Simulation summary

ZrCr2CN2 (space group I4mm, tetragonal) ((001) plane strained biaxially by -1.2%) was studied in PBEsol, where its magnetic moment per atom equals 0.56 μ_B/atom.
rock-salt scandium monobismuthide was studied in revPBE, where its elastic stiffness coefficient c44 equals 19.72 GPa, its νH equals 0.276, its polycrystalline longitudinal elastic wave velocity vl equals 3.546 km/s, its polycrystalline shear wave velocity equals 1.971 km/s and its Debye temperature from elastic constants equals 215.3 K.
Ni3CuAl2 (space group P-6m2) was studied in MACE-MPA-0 (machine-learned potential), where its bulk modulus equals 158 GPa.
SnSiO4 (space group Cmmm, orthorhombic) ((010) plane strained biaxially by +1%) was studied in PBEsol, where its static relative permittivity equals 13.3.
Within PBE, Sb2FeNiS2 (space group Pm) (remark: doubtful) is found to have an average volume per atom of 17.6 Å³ per atom.
2H-SiGe was studied in RPBE, where its average volume per atom equals 22.6 Å³ per atom.
Sn2SbNbO6 (space group Pmm2, orthorhombic) was studied in r²SCAN, where its density of states within about 0.2 eV of the Fermi energy equals 0.227 states/eV per atom.
Within WC, Pb2GaBiO6 (space group P4/mmm) (remark: doubtful) is found to have a density of states within about 0.2 eV of the Fermi energy of 0.096 states/eV per atom.
Within PBEsol, Cu8PdMg3 (space group P-4m2, tetragonal) is found to have an a of 4.829 Å, a lattice constant c of 6.938 Å, a density of 7.059 g cm⁻³ and an avg. NN distance rNN of 2.536 Å.
Within PBE, InCuGeS4 (space group I-4, tetragonal) (+2.4% biaxial strain parallel to (001), zero out-of-plane strain) (remark: doubtful) is found to have a harmonic mean of the directional hole effective masses of 1.364 m₀.
Within MACE-MPA-0 (machine-learned potential), RuCoAl2 (space group I4mm) is found to have an average volume per atom of 12.7 Å³ per atom.
A 2D sheet of BiSnSbTe4 (strained +3% along both in-plane axes) was studied in PBEsol, where its ionization potential (IP) equals 5.21 eV.
W2Mo2S5Se3 (space group P3m1) (+3.6% biaxial strain in the (0001) plane, other dimensions held) was studied in rVV10, where its strain energy Es equals 35.61 meV atom⁻¹ and its mean in-plane normal stress in the tension-positive convention equals 7.508 GPa.
In5P2Sb3 (space group Imm2, orthorhombic) (under uniaxial strain of +2% in the [010] direction) was studied in PET-MAD-S 1.6 (machine-learned potential), where its average volume per atom equals 31.2 Å³ per atom.
Ge2HfZrO6 (space group P4/mmm) was studied in PBEsol, where its density equals 6.284 g cm⁻³, its avg. NN distance rNN equals 2.200 Å, its a equals 5.759 Å, its lattice constant c equals 4.072 Å and its average distance from the Ge site to its 12 nearest neighbors equals 2.879 Å.
Within HSE06@PBE, Al2BiGa5O12 (space group R3, rhombohedral) is found to have a theoretical E_gap of 3.32 eV.
Within PBEsol, glaserite-type NaK3Se2O8 (space group P-3m1, trigonal) (under uniaxial strain of -3% in the [1-100] direction) is found to have a strain energy Es of 2.236 meV atom⁻¹ and a σ_uniaxial (tensile > 0) of -1.492 GPa.
Within PBE+U, TaFeCaO5 (space group C2/c, monoclinic) is found to have a magnetic moment per atom of 0.00 μ_B/atom.
Measurements on MgO (Fm-3m) find a shear modulus of 130.8 GPa (periclase, 298 K), a Young's modulus of 300 GPa (cubic, polycrystal, 293 K), a C11 of 297.08 GPa (single crystal, 298 K), a C12 of 95.4 GPa (single crystal, 298 K), a C44 of 156 GPa (periclase, single crystal) and a Poisson's ratio of 0.18 (298 K). Within PET-OMAD-S (machine-learned potential), magnesium monoxide (space group Fm-3m, cubic) is found to have a Hill shear modulus of 126.8 GPa, a Hill-averaged Young's modulus of 302.2 GPa, an elastic stiffness coefficient c11 of 295.9 GPa, an elastic stiffness coefficient c12 of 97.24 GPa, an elastic stiffness coefficient c44 of 149.3 GPa and a νH of 0.192.
Measurements on unstrained SiO2 (quartz, P3121) find a static permittivity of 4.5 (at 1.8 GHz). Within PBEsol, quartz (silicon(IV) oxide) (space group P3221, trigonal) (under uniaxial strain of -1.5% in the [1-100] direction) is found to have a static relative permittivity of 4.7.
In the lab, ZrN (Fm-3m) shows a plasma energy of 8.07 eV (film, 295 K, Drude-Lorentz fit to published optical spectra). rock-salt zirconium(III) nitride (space group Fm-3m, cubic) was studied in PBEsol, where its density of states within about 0.2 eV of the Fermi energy equals 0.327 states/eV per atom, its average vF equals 10.35 10⁵ m/s, its Drude ħω_p (rms average over x, y and z) equals 8.960 eV and its orientationally averaged ρλ figure of merit equals 6.551 10⁻¹⁶ Ω m².
AlInO3 (space group R32, rhombohedral) was studied in MACE-MPA-0 (machine-learned potential) (remark: without LO-TO splitting), where its maximum zone-center phonon frequency (no LO-TO splitting) equals 654 1/cm.
2H delafossite AlAuO2 was studied in PBE, where its lowest zone-centre optic mode frequency (negative when imaginary) equals 57.29 1/cm.
Within PBEsol, Cr2CuS2Te2 (space group Cm, monoclinic) ((100) plane strained biaxially by -2.25%) is found to have a theoretical E_gap of 0.00 eV.
YLa (space group R-3m, rhombohedral) was studied in PET-OMat-S (machine-learned potential), where its Hill shear modulus equals 20.92 GPa, its Hill-averaged Young's modulus equals 50.89 GPa, its elastic stiffness coefficient c11 equals 62.91 GPa, its elastic stiffness coefficient c12 equals 17.81 GPa, its elastic stiffness coefficient c13 equals 11.54 GPa and its elastic stiffness coefficient c33 equals 61.86 GPa.
Within PBE, CaFeO2 (space group P4/mmm) is found to have a magnetic moment per atom of 0.76 μ_B/atom.
A sheet of WMoS4 (+0.5% biaxial strain in its plane) was studied in GLLB-SC, where its theoretical E_gap equals 2.12 eV.
Within SevenNet-l3i5+D3(BJ) (machine-learned potential), HSe (space group P41212, tetragonal) is found to have an average volume per atom of 16.0 Å³ per atom.
Within PBE, TaGeC2 (space group P63mc, hexagonal) is found to have a bulk modulus of 157 GPa.
Sn2HfBa3S9 (space group Cmmm, orthorhombic) (lattice parameters set to Pb3HfSn2S9 values) was studied in r²SCAN, where its avg. NN distance rNN equals 2.671 Å and its mean first-shell distance ⟨R⟩ for the Ba site equals 3.460 Å.
Within PBE, Sn4BNS2 (space group P-3m1) (remark: doubtful: it includes the strain energy of another functional's geometry) is found to have a formation energy per atom of 0.31 eV atom⁻¹.
Within PET-MAD-S 1.6+D3(BJ) (machine-learned potential), 1T-hafnium(IV) sulfide (space group P-3m1, trigonal) (+2.4% biaxial strain parallel to (0001), zero out-of-plane strain) is found to have a strain energy Es of 12.72 meV atom⁻¹ and a mean in-plane normal stress in the tension-positive convention of 3.619 GPa.